compound; space group; case; theory; remark; result; experimental value
SrCuS2; #123; -; r2SCAN; -; "average DOS within approximately ±0.2 eV of the Fermi level 0.277 states/eV per atom; Fermi-surface average of v_F 6.763 10⁵ m/s"; -
MgFe6As4; #187; -; PET-OMat-S (machine-learned potential); -; E_form -0.2 eV/atom; -
InSbS2; R3m; -; HSE06; -; electron band mass 0.29 m₀; -
BaPtPb3; I4mm; -; PBEsol; -; E_form -0.5 eV/atom; -
Hf3PtS4Te4; P2/m; +3% biaxial strain in the (100) plane, other dimensions held; MVS; -; average DOS within approximately ±0.4 eV of the Fermi level 0.206 states/eV per atom; -
CeAu2Ga2; #139; -; HSE06; doubtful: it includes the strain energy of another functional's geometry; E_form -0.8 eV/atom; -
cubic Laves phase ScIr2; -; -; HSE06; -; calculated band gap E_g 0.0 eV; band gap = 0 eV (a metal, no gap)
NaCa3Ta4N8; #166; -0.75% [11-20] uniaxial strain; r2SCAN; -; "unit cell dimension c 16.77 Å; density 8.517 g/cm3; average distance from each atom to its closest neighbor 2.219 Å; shortest Na–neighbor distance in the first coordination shell 2.444 Å; maximum first-shell bond length around sodium 2.451 Å; average lateral strain 0.147 %"; -
Sc3As2Se; #164; -; PET-MAD-S 1.6 (machine-learned potential); -; "C44 63.33 GPa; ν_H 0.231; speed of sound (longitudinal, polycrystalline) 5.593 km s⁻¹; transverse sound velocity v_t of the polycrystalline aggregate 3.309 km s⁻¹; θ_D from the mean sound velocity 398.4 K"; -
AuVF6; #148; +3% [0001] uniaxial strain; PBEsol+U; -; V/N 13 Å³ per atom; -
Pt16BiSb; #12; -; SOGGA11; -; E_form -0.1 eV/atom; -
LiZrNiIn; #129; -; HISS+SOC; -; average DOS within approximately ±0.4 eV of the Fermi level 0.322 states/eV per atom; -
BaCdNH; P63mc; -; PET-MAD-S 1.6 (machine-learned potential); -; "G_H 29.43 GPa; Young's modulus (Voigt–Reuss–Hill average) 74.30 GPa; C11 102.2 GPa; C12 37.68 GPa; C13 34.82 GPa; C33 63.31 GPa"; -
Ag2ZnAlTe4; #40; -; r2SCAN; -; "density 5.601 g/cm3; average distance from each atom to its closest neighbor 2.642 Å; lattice constant a 8.739 Å; unit cell dimension b 8.938 Å; unit cell dimension c 12.43 Å"; -
cubic Mg2Ge; -; -; MN12-SX; -; calculated band gap E_g 0.7 eV; band gap = 0.57 eV (optical indirect gap)
Ir4MgZnTi2; I4/mmm; -; MS1; -; V/N 14 Å³ per atom; -
Pb2CdSnTe4; #74; Imma chemical order, 62% hetero-pairs; BEEF-vdW; doubtful; average DOS within approximately ±0.4 eV of the Fermi level 0.123 states/eV per atom; -
C12H4I4Se2S4; #2; P = 6 GPa; HSE06; -; calculated minimum vertical band gap 0.223 eV; -
In3GaAl3Sb7; R3m; -; PBEsol; -; V/N 31 Å³ per atom; -
ordered Hf0.5Zr0.5V3Ge2; #38; -; HSE06; -; V/N 15 Å³ per atom; -
LiTlO; #59; -; vdW-DF-C09; -; electron band mass 0.44 m₀; -
Ag2Sb2MnSe6; #5; C2 chemical order, 44% hetero-pairs; PBEsol; -; net spin moment 0.3 μB per atom; -
HgSe; #154; +0.8% [1-100] uniaxial strain; PBEsol; -; calculated band gap E_g 0.5 eV; unstrained HgSe (F-43m): band gap = 0.0 eV (zero-gap material)
La2S2HF; P-6m2; -; rSCAN; -; directionally averaged hole effective mass (harmonic mean) 1.033 m₀; -
LaAlSe3; Pm-3m; -; PBEsol; -; softest optical mode frequency at q = 0 (negative if unstable) -75.68 1/cm; -
Ag9Pt; #47; -; PBEsol; -; V/N 16 Å³ per atom; -
LaYbH2O4; #6; -2.4% (100) biaxial strain; PBEsol; -; "strong optical absorption onset E_onset at 10 μm⁻¹ 4.990 eV; reflectance at 589 nm 12.23 %; refractive index at a wavelength of 589 nm 2.075; imaginary refractive index (589 nm) 0.000; refractive index at a wavelength of 193 nm 2.405; imaginary refractive index (193 nm) 0.879"; -
NiAs-type NbS; #194; -; HSEsol; -; "average DOS within approximately ±0.2 eV of the Fermi level 0.510 states/eV per atom; Fermi-surface average of v_F 7.201 10⁵ m/s"; -
MgZnBi4Se8; R3m; -; PBEsol; doubtful: the gap is so narrow that the bands may be inverted; directionally averaged hole effective mass (harmonic mean) 0.461 m₀; -
CaGe4O9; C2; +1% biaxial strain in the (010) plane; HSE06; -; calculated band gap E_g 5.0 eV; -
Zr2CrAu; #123; -; SCAN; doubtful: it includes the strain energy of another functional's geometry; E_form -0.3 eV/atom; -
Sc5RuPd4; #123; -; PBEsol; -; bulk modulus K 131 GPa; -